Q: What does DFT (PBEsol) give for trigonal VMoSi4C6 (space group P3m1, trigonal)?
A: The density of electronic states g(E) within roughly 0.4 eV on either side of the Fermi level is 0.352 states/eV per atom, the modulus of rigidity (Hill average) is 121.4 GPa, the Young's modulus E in the Hill approximation is 307.7 GPa, the stiffness matrix element C11 is 425.4 GPa, the stiffness matrix element C12 is 134.3 GPa and the stiffness matrix element C13 is 102.1 GPa.

Q: What does r2SCAN+SOC give for tetragonal PtAu (space group P4/nmm, tetragonal)?
A: The volume is 16.3 Å³ per atom.

Task: estimate the DFT (r2SCAN) result for tetragonal CaMgSi2Al (space group I-4m2, tetragonal).
Answer: mass density 2.462 g/cc, average distance from each atom to its closest neighbor 2.672 angstrom, lattice constant a 4.235 angstrom and average nearest-neighbor distance at the 5-coordinate Si site 2.589 angstrom

Q: What does hybrid DFT (HSE06) give for tetragonal Ta8Al (space group I4/mmm, tetragonal) (+1% (001) biaxial strain)?
A: The theoretical bandgap energy is 0.00 eV.

Task: estimate the DFT (PBEsol) result for trigonal Ti5MoN6 (space group P-3m1, trigonal).
Answer: volume 9.4 Å³ per atom

Q: What does DFT (PBEsol) give for tetragonal LaLuP2 (space group P4/mmm, tetragonal)?
A: The volume is 23.7 Å³ per atom.

Q: What does hybrid DFT (HSE06) give for tetragonal Ba2CdWO6 (space group I4/m, tetragonal) (under an applied pressure of 2 GPa)?
A: The lattice constant a is 5.856 angstrom, the cell parameter along the c axis is 8.361 angstrom, the mass density is 7.723 g/cc, the average distance from each atom to its closest neighbor is 2.119 angstrom, the minimum distance from Cd to its nearest neighbors is 2.262 angstrom and the longest Cd bond length in the first coordination shell is 2.269 angstrom.

Q: What does DFT (LDA) give for rhombohedral CsNa2Bi (space group R-3m, rhombohedral)?
A: The theoretical bandgap energy is 0.00 eV.

Q: What does DFT (r2SCAN) give for Pt2Rh (space group P-3m1)?
A: The mass density is 18.45 g/cc, the average distance from each atom to its closest neighbor is 2.722 angstrom, the lattice constant a is 2.758 angstrom, the cell parameter along the c axis is 6.735 angstrom and the average nearest-neighbor distance at the 12-coordinate Rh site is 2.740 angstrom.

Task: estimate the r2SCAN+D3(BJ) result for orthorhombic magnesium tantalate (MgTa2O6) (space group Amm2, orthorhombic) (remark: doubtful).
Answer: directionally averaged hole effective mass (harmonic mean) 3.184 m_e

Task: estimate the MACE-MPA-0 (machine-learned potential) result for rhombohedral Li2AgBiBr6 (space group R3, rhombohedral) (+1% (0001) biaxial strain).
Answer: E_strained − E_unstrained 0.691 meV atom⁻¹ and average in-plane normal stress (+ tensile, − compressive) 0.382 GPa

Task: estimate the rMS-RPBEl result for rhombohedral V2Cu2C (space group R-3m, rhombohedral) (fixed V2Pd2C cell).
Answer: density of electronic states g(E) within roughly 0.2 eV on either side of the Fermi level 0.797 states/eV per atom

As measured, MoIr3 (P63/mmc) has a volume of 14.29 Å³/atom (diffraction).
Task: estimate the TPSS result for MoIr3 (space group P63/mmc).
Answer: volume 14.5 Å³ per atom

In the lab, Mg2SiO4 (Fd-3m) shows a volume of 9.36 Å³/atom (diffraction).
Task: estimate the SevenNet-0 (machine-learned potential) result for γ-magnesium orthosilicate.
Answer: volume 9.7 Å³ per atom

In the lab, unstrained NaSbSe2 (Fm-3m) shows a band gap of 1.3 eV (298 K, approximate).
Q: What does Hartree-Fock give for rhombohedral NaSbSe2 (space group R-3m, rhombohedral) (-1.5% (11-20) biaxial strain)?
A: The theoretical minimum direct band gap is 6.105 eV.

Q: What does DFT (PBEsol) give for MgY3N (space group Pm-3m) (-1.5% biaxial strain in the (001) plane)?
A: The wavenumber of the lowest-lying optical phonon at the Brillouin zone centre (negative if imaginary) is 118.6 cm⁻¹.

Q: What does MACE-MPA-0+D3(BJ) (machine-learned potential) give for Au2N2C2SO (space group Pm) (on the lattice of Ag2N2C2SO) (remark: doubtful: it relaxed to a cell whose proportions differ from the given one's by over 8%)?
A: The wavenumber of the lowest-lying optical phonon at the Brillouin zone centre (negative if imaginary) is 31.96 cm⁻¹.

Task: estimate the DFT (PBEsol) result for trigonal Ba5V4O15 (space group P-3m1, trigonal).
Answer: Debye temperature from elastic constants 364.7 K

Task: estimate the PET-OMat-S (machine-learned potential) result for monoclinic CaLaPd2As2 (space group C2/m, monoclinic).
Answer: frequency of the highest optical mode at Γ in the computed cell 218.9 cm⁻¹

Q: What does DFT (PBEsol) give for VAg3Au (space group Cmcm) (remark: not the ground state; doubtful)?
A: The vL (polycrystal) is 4.109 km s⁻¹, the S-wave velocity of the polycrystalline material is 1.831 km s⁻¹ and the Debye temperature from elastic constants is 244.2 K.

Task: estimate the DFT (r2SCAN) result for CsMg4PAs2 (space group P4/mmm) (+2% biaxial strain in the (100) plane).
Answer: static k value 13.4

Task: estimate the DFT (r2SCAN) result for BaPdCuGa (space group R3m) (-1.5% biaxial strain in the (0001) plane).
Answer: lattice constant a 4.323 angstrom, cell parameter along the c axis 16.95 angstrom, mass density 6.843 g/cc, average distance from each atom to its closest neighbor 2.694 angstrom, minimum distance from Pd to its nearest neighbors 2.527 angstrom and longest Pd bond length in the first coordination shell 2.623 angstrom

Task: estimate the hybrid DFT (HSE06) result for hexagonal SrAg5 (space group P6/mmm, hexagonal) (remark: without LO-TO splitting).
Answer: ω_max(Γ) 172 cm⁻¹

Q: What does DFT (PBEsol) give for Zr2PtRuSi2 (space group Pmn21)?
A: The volume is 15.9 Å³ per atom.

Task: estimate the DFT (PBEsol) result for B6P (space group R-3m) (at 5 GPa) (remark: without LO-TO splitting).
Answer: ω_max(Γ) 1090 cm⁻¹

Experimentally, Sb2OS2 (kermesite, P-1) has a density of 4.5 g/cm³.
Task: estimate the rVV10 result for orthorhombic antimony oxysulfide (Sb2OS2) (space group Cmc2_1, orthorhombic).
Answer: mass density 4.851 g/cc, average distance from each atom to its closest neighbor 2.376 angstrom, lattice constant a 3.872 angstrom, unit-cell edge length b 15.18 angstrom, cell parameter along the c axis 7.539 angstrom and avg. NN distance (Sb) 2.197 angstrom

Task: estimate the r2SCAN+rVV10 result for tetragonal NbFePt2 (space group P4/mmm, tetragonal).
Answer: volume 14.7 Å³ per atom

Task: estimate the DFT (r2SCAN) result for HfTiAl2 (space group P4/mmm) (+4.5% shear strain between [001] and [110]).
Answer: theoretical bandgap energy 0.00 eV

Q: What does optB88-vdW give for monoclinic arsenic nitride (AsN) (space group C2/m, monoclinic) (remark: doubtful: it relaxed to a cell whose proportions differ from the given one's by over 8%)?
A: The volume is 22.5 Å³ per atom.

In experiments on TiN (Fm-3m), the band gap is 0 eV (rock-salt (B1), a metal, no gap).
Task: estimate the HISS result for titanium nitride (TiN).
Answer: theoretical bandgap energy 0.00 eV

Task: estimate the HISS result for tetragonal ordered Sc2TiMg0.5Zn0.5N (space group I4/mmm, tetragonal).
Answer: density of electronic states g(E) within roughly 0.4 eV on either side of the Fermi level 0.382 states/eV per atom and frequency of the highest optical mode at Γ in the computed cell 565.3 cm⁻¹

Q: What does hybrid DFT (HSE06) give for ScZrZn6 (space group P-6m2) (remark: doubtful: it includes the strain energy of another functional's geometry)?
A: The heat of formation is -0.29 eV per atom.